Q: What does r2SCAN+U give for NaNi2O4 (space group Imma)?
A: The largest atomic moment is 1.05 μB, the magnetisation is 0.16 T and the lead of parallel spins over the best other order is 5 meV per magnetic atom.

Task: estimate the r2SCAN result for Ca$_3$Sn$_2$ intermetallic (space group P4/mbm, No. 127).
Answer: largest atomic moment 0.07 μB, magnetisation 0.04 T, size of the spin polarisation at Fermi level 60 % and lead of parallel spins over the best other order 21 meV per magnetic atom

Q: What does r2SCAN give for the molybdenum manganese germanide MoMn$_2$Ge$_5$ (space group P-4n2, No. 118)?
A: The largest atomic moment is 2.88 μB, the magnetisation is 0.19 T, the size of the spin polarisation at Fermi level is 94 % and the lead of parallel spins over the best other order is -83 meV per magnetic atom.

Task: estimate the r2SCAN+U result for Ni5O6 (space group Cm).
Answer: largest atomic moment 1.88 μB, magnetisation 0.00 T, size of the spin polarisation at Fermi level 100 % and lead of parallel spins over the best other order -55.8 meV per magnetic atom

In experiments on AlNi3 (L12, Pm-3m), the saturation moment per atom is 0.0575 μB. In experiments on AlNi3 (cubic Cu3Au type (L1_2), Pm-3m), the ordered moment is 0.075 μB (for Ni, magnetisation).
Task: estimate the r2SCAN result for D019 AlNi$_3$ (remark: the magnetic order is undecided).
Answer: largest atomic moment 0.38 μB, magnetisation 0.00 T, size of the spin polarisation at Fermi level 0.0 % and lead of parallel spins over the best other order -0.5 meV per magnetic atom

Q: What does r2SCAN give for Ce$_3$La$_2$P$_4$Te (space group R-3m, No. 166)?
A: The largest atomic moment is 0.94 μB, the magnetisation is 0.00 T and the size of the spin polarisation at Fermi level is 0.0 %.

Q: What does r2SCAN+U give for the nickel oxide Ni$_7$O$_8$ (space group Pmmm, No. 47)?
A: The largest atomic moment is 1.67 μB, the magnetisation is 0.00 T and the lead of parallel spins over the best other order is -75 meV per magnetic atom.

Task: estimate the HSE06 result for Ag3CuF6 (space group I4/m).
Answer: largest atomic moment 1.24 μB, magnetisation 0.00 T and lead of parallel spins over the best other order -10 meV per magnetic atom

Experimentally, Fe2O3 (α, R-3c) has an ordered moment of 4.9 μB (for Fe). Experimentally, Fe2O3 (γ, maghemite, spinel, Fd-3m) has a saturation magnetisation of 0.503 T (298 K, approximate, bulk value).
Q: What does PBE give for the iron oxide Fe$_2$O$_3$ (space group Cc, No. 9)?
A: The largest atomic moment is 3.13 μB, the magnetisation is 0.00 T and the lead of parallel spins over the best other order is -683 meV per magnetic atom.

Q: What does r2SCAN give for GdPdBi intermetallic (space group F-43m, No. 216)?
A: The largest atomic moment is 7.07 μB, the magnetisation is 0.00 T and the lead of parallel spins over the best other order is -9 meV per magnetic atom.

Q: What does r2SCAN+U give for the barium cobalt oxide BaCo$_3$O$_6$ (space group R-3, No. 148)?
A: The largest atomic moment is 1.05 μB, the magnetisation is 0.00 T and the lead of parallel spins over the best other order is -3 meV per magnetic atom.

Q: What does r2SCAN give for the lanthanum copper oxide LaCu$_2$O$_4$ (space group I4$_1$/a, No. 88)?
A: The largest atomic moment is 0.56 μB.